Calculated properties

1. CdZnSe2 (space group P-4m2): HSE calculated Eg 1.80 eV [observed: CdZnSe2 (alloy, F-43m): band gap 2.1 eV (experimental value quoted from Adachi's 2009 compilation)]
2. Y4Ga4O11 (space group P1): r²SCAN+rVV10 calculated Eg 2.20 eV
3. LaScS3 (space group Pnma): G0W0 with spin-orbit coupling calculated Eg 3.37 eV
4. Ti5GeSi2 (space group Cmcm): r²SCAN calculated Eg 0.00 eV
5. rock-salt BaO (space group Fm-3m), start: r²SCAN: GW (G0W0 from r²SCAN) calculated Eg 3.85 eV [observed: band gap 3.95 eV]
6. KCaSiO3(OH) (space group P2_1): r²SCANh calculated Eg 5.92 eV
7. MgCrP2O7 (space group C2): r²SCAN+U calculated Eg 2.22 eV
8. AgP2 (space group P21/c): HSE calculated Eg 1.24 eV